DFT results

When bulk MgF2 (P42/mnm) is measured, the band gap is 12.2 eV. With HSE06+D3(BJ), we obtain for the (001) surface of rutile MgF2 (space group P42/mnm) (13.7 Å film) a calculated direct band gap of 8.074 eV.

Calculations on the (100) surface of Sr2ZrTiO6 (space group I4/m) (11.2 Å film) with B3LYP yield a calculated direct band gap of 4.879 eV.

With DFT-LDA, we obtain for the GaIn2N2As (010) surface (space group #44) (7.5 Å film) (remark: doubtful: it includes the strain energy of another functional's geometry) a γ_surf of 0.99 J m-2.

Calculations on the (010) surface of CoCuSi2 (space group Pmn21) (10.3 Å film) with GGA-PBE (remark: doubtful: it includes the strain energy of another functional's geometry) yield a γ_surf of 1.80 J m-2.

With GGA-PBEsol, we obtain for In3GaN4 (space group P-43m) an average volume per atom of 14.4 A^3/atom.

With GGA-PBEsol, we obtain for TiWC2 (space group #187) an average DOS within approximately ±0.4 eV of the Fermi level of 0.377 states/eV per atom.

Calculations on WCrN2 (space group #25) with GGA-PBE yield an average DOS within approximately ±0.4 eV of the Fermi level of 0.636 states/eV per atom.

Calculations on neutral V_S in PbFCl-type zirconium oxysulfide (48-atom cell, from the pure elements) with r²SCAN yield a ΔEf of 3.25 eV.

Calculations on a (001) slab of Bi2Ca (about 9 Å thick) with vdW-DF-cx (remark: doubtful) yield an average DOS within approximately ±0.2 eV of the Fermi level of 0.471 states/eV per atom.

Calculations on SnMg2SiN4 (space group #82) with PET-OMAD-S (machine-learned potential) yield an E_f of -0.84 eV/atom.

Calculations on GaAl2N3 (space group Cm) with DFT-LDA (remark: doubtful: it includes the strain energy of another functional's geometry) yield an E_f of -1.44 eV/atom.

Calculations on the NiPtCo (010) surface (space group #44) (8.9 Å film) with GGA-PBEsol yield a mean nearest-neighbor separation of 2.487 Å, a film thickness (nucleus to nucleus) of 7.132 Å and a minimum distance between any two atoms of 2.449 Å.

In experiments on Fe (δ, Im-3m), the mean surface energy is 2.08 J/m² (polycrystal). With MACE-MPA-0 (machine-learned potential), we obtain for the bcc iron (111) surface (space group #229) (4.0 Å film) a γ_surf of 2.71 J m-2.

Calculations on a neutral Hf vacancy in HfRu (space group Cmmm) (under -2% of biaxial strain in the (110) plane, 32-atom cell, Ru-rich) with MACE-MPA-0 (machine-learned potential) yield a ΔEf of 1.79 eV.

Calculations on the (100) surface of ZrO2 (space group Pca21) (7.8 Å film) with HSE06@PBE yield an ionization energy of 8.55 eV.

With GGA-PBE, we obtain for Ge_P (site 3 of 3) in Nb3TaAsP3 (space group #8) (1 in 9) an average DOS within approximately ±0.4 eV of the Fermi level of 0.309 states/eV per atom.

With PBE0@PBE, we obtain for Cd4S3Se (space group P3m1) a calculated energy band gap of 2.35 eV.

With GGA-PBE, we obtain for the B20 manganese monosilicide (001) surface (space group #198) (9.0 Å film) an electron work function of 4.24 eV.

Calculations on TiHfSr2O6 (space group #127) with GGA-PBEsol yield a highest Gamma-point phonon wavenumber of the calculated cell of 837.2 cm^-1.

Calculations on TiTa (space group #221) with r²SCAN (remark: doubtful: it includes the strain energy of another functional's geometry) yield a mixing energy relative to Ta and Ti in the Im-3m structure of 63.35 meV/atom.

As measured, YTaO4 (C2/c) has a band gap of 5.0 eV (transmittance). With HSE06@PBE, we obtain for YTaO4 (space group I-4m2) a calculated direct band gap of 4.854 eV.

With GGA-PBEsol, we obtain for NbTa3N4 (space group #5) an E_f of -1.34 eV/atom.

Calculations on N_S (4-fold site) in hexagonal copper(II) sulfide (5.56% N) with GGA-PBEsol yield an average DOS within approximately ±0.4 eV of the Fermi level of 0.329 states/eV per atom.

With EAM (force field), we obtain for Mo4Ta (space group #69) an average volume per atom of 16.0 A^3/atom.